the Pt-Ir-Cu compound PtIr2Cu3 (No. 187) ((0001)-plane biaxial strain: +0.75%) was studied in MACE-MPA-0 (machine-learned potential) (remark: without LO-TO splitting), where its highest Γ-point phonon frequency equals 212 cm⁻¹.

Al3Ga2P4As (No. 44) ((010)-plane biaxial strain: -1.2%) was studied in GFN1-xTB (tight binding), where its volume equals 22 Å3/atom.

Li2TaBiO6 (R3) was studied in HSE06, where its theoretical bandgap energy equals 3.1 eV.

the Ti-Au compound TiAu4 (No. 87) ((110)-plane biaxial strain: +0.8%) was studied in mBEEF, where its strain energy Es equals 1.331 meV/atom and its mean in-plane stress σ∥ (positive = tensile) equals 1.450 GPa.

Experiment gives unstrained BN (F-43m) a highest zone-centre phonon of 1054 cm⁻¹. Within r²SCAN, c-boron nitride (under uniaxial strain of +3.6% in the [001] direction) (remark: without LO-TO splitting) is found to have a highest Γ-point phonon frequency of 1020 cm⁻¹.

the zinc zirconium titanium nitride Zn3Zr2TiN6 (No. 12) was studied in AM05 (remark: doubtful: it includes the strain energy of another functional's geometry), where its formation energy from the elements equals -1.0 eV per atom.

Ca4Sn2Se5S (C2) was studied in PBEsol (remark: doubtful), where its effective mass of electrons equals 0.15 m₀.

chalcopyrite copper indium ditelluride ((110)-plane biaxial strain: -0.5%) was studied in HSE06 (remark: without LO-TO splitting), where its highest Γ-point phonon frequency equals 173 cm⁻¹.

Within r²SCAN, Ta2WSiC4 (P3m1) (-0.8% biaxial strain in the (0001) plane) (remark: without LO-TO splitting) is found to have a highest Γ-point phonon frequency of 743 cm⁻¹.

the Ba-Sr-Zn compound Ba2SrZn (No. 35) was studied in HISS+SOC, where its D(E) averaged from about 0.4 eV below to about 0.4 eV above EF equals 1.005 states/eV per atom.

the Mg-Y-Cu compound MgYCu4 (No. 216) (using the MgYCo4 cell parameters) was studied in PBEsol, where its D(E) averaged from about 0.2 eV below to about 0.2 eV above EF equals 0.467 states/eV per atom.

In experiments on MgBi2O6 (trirutile, P42/mnm), the band gap is 1.66 eV (powder, UV-Vis diffuse reflectance). Within HSE06, the magnesium bismuth oxide MgBi2O6 (No. 162) is found to have a theoretical lowest direct bandgap of 1.756 eV.

In6BAs7 (No. 160) was studied in PBEsol, where its formation energy from the elements equals 0.0 eV per atom.

CaMgLa2 (Fm-3m) was studied in optB88-vdW, where its formation energy from the elements equals 0.0 eV per atom.

Within optB88-vdW, NaIrF6 (R-3) is found to have a D(E) averaged from about 0.2 eV below to about 0.2 eV above EF of 0.921 states/eV per atom, a spin polarisation of the electronic states near the Fermi level of -100 % and a maximum local spin moment of 1.241 Bohr magnetons.

Within HSE06, ordered Rb2S0.5Se0.5 (No. 123) (+1% biaxial strain parallel to (001), zero out-of-plane strain) is found to have a theoretical lowest direct bandgap of 2.748 eV, a strain energy Es of 0.802 meV/atom and a mean in-plane stress σ∥ (positive = tensile) of 0.363 GPa.

K2MgGeO4 (I-4) was studied in PBEsol, where its volume equals 15 Å3/atom.

the Ba-Pd-Zn-In compound BaPdZnIn (No. 160) was studied in r²SCAN, where its lowest optical-branch frequency at the BZ center (negative for an imaginary mode) equals 58.98 cm⁻¹.

Ca2Sb2O7 (C2/m) was studied in mBEEF (remark: doubtful: the cell isn't fully relaxed), where its hole effective mass (harmonic mean over directions) equals 2.520 m₀.

Within r²SCAN, the Sc-Hf-Zr compound ScHfZr2 (No. 65) is found to have a volume of 23 Å3/atom.

Within PBEsol, silver indium ditelluride (No. 122) (-2.4% biaxial strain parallel to (100), zero out-of-plane strain) is found to have a strain energy Es of 12.01 meV/atom and a mean in-plane stress σ∥ (positive = tensile) of -2.568 GPa.

Ag6TeS6 (No. 166) was studied in WC, where its D(E) averaged from about 0.4 eV below to about 0.4 eV above EF equals 0.391 states/eV per atom.

beryllium monosulfide (No. 136) ((001)-plane biaxial strain: +3%) was studied in PBEsol, where its strain energy Es equals 13.06 meV/atom and its mean in-plane stress σ∥ (positive = tensile) equals 4.821 GPa.

Within HSE06, the Zn-Sc-Os compound Zn3Sc2Os (No. 123) (remark: doubtful) is found to have a D(E) averaged from about 0.2 eV below to about 0.2 eV above EF of 0.279 states/eV per atom.

chalcopyrite CuBSe2 (No. 122) ((001)-plane biaxial strain: +1%) was studied in HSE06, where its theoretical bandgap energy equals 2.3 eV.

MgCaAsCl (No. 166) was studied in PBEsol+D3(BJ) (remark: doubtful: it relaxed to a cell whose proportions differ from the given one's by over 8%), where its volume equals 23 Å3/atom.

Within PBEsol, the scandium aluminum nitride Sc2AlN3 (No. 71) (uniaxial strain ∥ [010]: +3.6%, transverse dimensions constant) is found to have a strain energy Es of 13.20 meV/atom and a uniaxial tensile stress (negative in compression) of 10.93 GPa.

Ge3S2Se4 (P-3m1) was studied in rVV10, where its volume equals 23 Å3/atom.

the strontium platinum oxide SrPtO3 (No. 74) ((100)-plane biaxial strain: +1%) was studied in HSE06, where its theoretical lowest direct bandgap equals 1.437 eV, its strain energy Es equals 2.665 meV/atom and its mean in-plane stress σ∥ (positive = tensile) equals 3.415 GPa.

Within HSE06, the Ir-In compound IrIn2 (No. 12) ((001)-plane biaxial strain: +4.5%) is found to have a volume of 21 Å3/atom.

Within LDA, the calcium mercury oxide CaHgO2 (No. 194) is found to have a theoretical bandgap energy of 2.2 eV.

Within AM05, Ag2BaSiSe2S2 (No. 42) is found to have an effective mass of electrons of 0.18 m₀.